| Compound | Space group | System | Functional | Remark | Result | lab value |
|---|---|---|---|---|---|---|
| cubic boron phosphide | - | - | HSE06 hybrid DFT | - | calculated lowest direct band-gap energy E_dir 4.346 eV | BP (F-43m): smallest direct gap 4.25 eV (film, photo- and electroreflectance) |
| paraelectric lithium niobate | - | biaxially strained by +1.5% in the (0001) plane, cell otherwise fixed | HSE06@PBE | - | calculated lowest direct band-gap energy E_dir 4.460 eV | unstrained LiNbO3 (R3c): smallest direct gap 4.12 eV (optical absorption) |
| CdCo3O4 | P3m1 | - | PET-OMat-S (machine-learned potential) | not the ground state | softest optical mode frequency at q = 0 (negative if unstable) 41.80 cm^-1 | - |
| ordered CuIn0.5Ga0.5O2 | P-3m1 | - | r2SCAN meta-GGA | - | volume 12.3 A^3/atom | - |
| Sr2Mn2GeO7 | P-421m | - | PBE+U | - | maximum spin magnetic moment on a single atom 3.860 μB | - |
| Ti2NbN3 | I4/mmm | - | DFT (PBE) | - | DOS within ~0.2 eV of E_F 0.427 states/eV per atom | - |
| ordered BaHf0.5Zr0.5O3 | P4/mmm | - | DFT (PBE) | - | bulk elastic modulus 153 GPa | - |
| HfV | P-6m2 | - | DFT (PBEsol) | - | ΔE_f 0.39 eV atom⁻¹ | - |
| LiAgFe2O4 | Imma | - | PBE+U | - | calculated gap between occupied and unoccupied bands at the sampled k-points (may overestimate the band gap, reported as 0 below 0.1 eV) 0.42 eV | - |
| ordered Hf0.25Ti0.75O2 | P2/m | -1.5% (100) biaxial strain | DFT-LDA | - | harmonic mean of the directional hole effective masses 3.061 mₑ; elastic strain energy 4.814 meV atom⁻¹; ⟨σ_∥⟩ (tension positive) -4.732 GPa | - |
| ordered In0.75Ga0.25Se0.75S0.25 | - | freestanding sheet, biaxial strain ε_∥ = -1.5% | DFT (PBEsol) | doubtful | ionization potential 5.87 eV | - |
| SiBC | P-6m2 | - | DFT (PBE) | - | mass density 2.876 g/cc; mean distance to the closest neighbouring atom 1.950 Å; length of lattice vector a 2.715 Å; c 4.604 Å; average distance from the Si site to its 18 nearest neighbors 2.762 Å | - |
| YbScSb4 | Amm2 | - | DFT (PBE) | - | ΔE_f -0.53 eV atom⁻¹ | - |
| ordered SrZr0.5Ti0.5O3 | Amm2 | - | HSE06 hybrid DFT | - | calculated lowest direct band-gap energy E_dir 3.972 eV | - |
| NbRu | P4/mmm | - | DFT (PBEsol) | - | Debye temperature from elastic constants 318.5 K | - |
| Pd6GeSi2 | P-6 | - | r2SCAN meta-GGA | - | volume 14.5 A^3/atom | - |
| InAl2P3 | P3m1 | at 6 GPa | DFT (PBE) | without LO-TO splitting | top zone-centre optical mode 465 cm^-1 | - |
| antiperovskite Sm3InN | - | -0.75% strain applied along the [001] axis | PET-OMat-S (machine-learned potential) | - | volume 24.2 A^3/atom | unstrained Sm3InN (Pm-3m): volume 23.64 Å³/atom (diffraction) |
| ZrGeO4 | P-421m | - | DFT (PBE) | - | electron effective mass 0.55 mₑ | - |
| HgMnS2 | Cm | - | AM05 | - | volume 22.8 A^3/atom | - |
| ordered HgS0.5Se0.5 | P-4m2 | - | CHGNet 0.3.0 (machine-learned potential) | - | volume 28.7 A^3/atom | - |
| A-type yttria | - | +2% (11-20) biaxial strain | DFT (PBEsol) | without LO-TO splitting | top zone-centre optical mode 500 cm^-1 | unstrained Y2O3 (Ia-3): highest zone-centre phonon 592 cm⁻¹ (powder, Raman) |
| InGa2As3 | I-4m2 | -1.2% (001) biaxial strain | GFN1-xTB (tight binding) | - | softest optical mode frequency at q = 0 (negative if unstable) 31.75 cm^-1 | - |
| anatase-type zirconium dioxide | - | - | DFT (PBEsol) | - | calculated energy band gap 3.89 eV | ZrO2 (P21/c): band gap 5.3 eV |